Calculated properties

LiAgAlGaS4 in I-4 was studied in r²SCAN, where its static dielectric constant ε0 equals 7.6. Within r²SCAN, Ni1 Sb1 Zr2 in #38 is found to have a N(E) within ~0.2 eV of EF of 0.937 states/eV per atom and a mean Fermi velocity ⟨vF⟩ of 2.284 10⁵ m/s. Within GFN1-xTB (tight binding), Se2 Zr1 in #194 (remark: doubtful: it relaxed to a cell whose proportions differ from the given one's by over 8%) is found to have a V/N of 23.9 Å³ per atom. La2 O5 Pd2 in #84 (+1.5% shear deformation between [001] and [110]) was studied in r²SCAN50+SOC, where its calculated smallest direct gap equals 6.660 eV. Within TM, Ga3AlBP5 in R3m (-1.5% uniaxial strain along [11-20]) is found to have a calculated smallest direct gap of 0.832 eV. Ir1 Mn1 Ni1 Sn1 in #47 was studied in LDA, where its V/N equals 13.9 Å³ per atom. Al4 Sc1 Ti1 in #216 was studied in HSE, where its bulk modulus equals 107 GPa. Ru2Al3 in I4/mmm (+2% uniaxial strain along [100], other dimensions held) was studied in HSE, where its calculated electronic band gap equals 0.00 eV. Within GGA-PBEsol, Cu1 Ru1 Sc1 Zr1 in #99 is found to have an elastic modulus C33 of 176.7 GPa, an elastic modulus C44 of 53.34 GPa, a Drude ħω_p (rms average over x, y and z) of 4.898 eV, an in-plane Drude plasma frequency of 4.872 eV, an intraband plasma energy for polarisation parallel to the c axis of 4.948 eV and a product of resistivity and electron mean free path, averaged over directions of 9.381 10⁻¹⁶ Ω m². Ag1 Al1 Mo3 Nb3 in #146 was studied in MACE-MPA-0 (machine-learned potential) (remark: without LO-TO splitting), where its maximum zone-center phonon frequency (no LO-TO splitting) equals 261 cm^-1. Within SOGGA, Au1 Mg1 Rb1 Te2 in #67 is found to have a calculated electronic band gap of 1.85 eV. Ca4 Cd1 Sr1 Te6 in #12 was studied in HSE, where its mass per unit volume equals 4.773 g/cc, its average nearest-neighbor distance ⟨dNN⟩ equals 3.130 angstrom, its a equals 7.798 angstrom, its lattice constant b equals 13.62 angstrom, its c equals 7.796 angstrom and its conventional-cell β equals 108.9 degrees. Ga1 Mn1 Ni1 in #107 was studied in OFR2, where its magnetic moment equals 1.00 μ_B/atom. Within r²SCAN, Ba1 Ge2 Ni1 Ru1 in #22 is found to have a mass per unit volume of 7.060 g/cc, an average nearest-neighbor distance ⟨dNN⟩ of 2.598 angstrom and an average distance from Ba to its 16 nearest neighbors of 3.600 angstrom. Within GGA-PBEsol, MgGeSe2 in P-3m1 is found to have an elastic modulus C13 of 40.33 GPa, an elastic modulus C33 of 121.9 GPa, an elastic modulus C44 of 43.62 GPa, a Poisson's ratio (Hill) of 0.260, a longitudinal wave velocity of the polycrystalline aggregate of 4.799 km/s and a vt (polycrystal) of 2.733 km/s. Within PET-OMAD-S (machine-learned potential), Al1 Cs1 Se2 in #15 is found to have a bulk modulus of 14 GPa. Within HISS, MgIn2Se4 in I-42m is found to have a lowest zone-centre optic mode frequency (negative when imaginary) of 68.92 cm^-1. Within r²SCAN, Co1 Mo1 N2 in #186 is found to have a magnetic moment of 0.68 μ_B/atom. Within HSE, As4 Cd1 Sr4 Zn1 in #8 is found to have a calculated electronic band gap of 1.28 eV. Within SCAN, Mg7 Sn4 Zn1 in #215 is found to have a formation energy per atom of -0.17 eV per atom. Within r²SCAN+SOC, SrCr2C2 in I4/mmm is found to have a N(E) within ~0.2 eV of EF of 0.452 states/eV per atom, a largest atomic spin magnetic moment of 2.092 μ_B and a magnitude of the largest atomic orbital magnetic moment of 0.004 μ_B. Co2 Lu2 Mn1 in #71 (fixed Y₂MnCo₂ cell) was studied in GGA-PBEsol, where its lowest zone-centre optic mode frequency (negative when imaginary) equals 90.19 cm^-1. Al1 In1 Mg5 in #123 was studied in SevenNet-0 (machine-learned potential), where its Voigt–Reuss–Hill shear modulus equals 9.22 GPa, its aggregate Young's modulus Y (VRH) equals 25.49 GPa, its elastic modulus C11 equals 46.60 GPa, its elastic modulus C12 equals 29.31 GPa, its elastic modulus C13 equals 32.25 GPa and its elastic modulus C33 equals 42.68 GPa. Au1 H2 Li1 in #166 was studied in optB88-vdW, where its Debye temperature ΘD from the average sound velocity equals 255.3 K. Within SCAN+rVV10, Ba2 Co1 I6 in #12 is found to have a magnetic moment of 0.33 μ_B/atom. Ir1 Ru3 in #47 was studied in GGA-PBEsol, where its V/N equals 13.5 Å³ per atom. Within r²SCAN, Eu1 Se1 Sn1 Te1 in #166 is found to have a formation energy per atom of -1.22 eV per atom. B1 Nb1 S1 in #166 (fixed NbBSe cell) was studied in r²SCAN+D3(BJ) (remark: without LO-TO splitting), where its maximum zone-center phonon frequency (no LO-TO splitting) equals 658 cm^-1. Within PBEsol+U, LaNiAs in P63/mmc is found to have a V/N of 19.9 Å³ per atom. α-GeTe was studied in TPSS, where its V/N equals 26.5 Å³ per atom. In the lab, GeTe (Fm-3m) shows a volume of 27.16 Å³/atom (diffraction). Within LDA, Nb2 Te1 in #129 is found to have a N(E) within ~0.2 eV of EF of 0.768 states/eV per atom. Within optB86b-vdW, La2 Li1 Nb1 O6 in #146 is found to have a hole effective mass (harmonic mean over directions) of 1.403 m₀.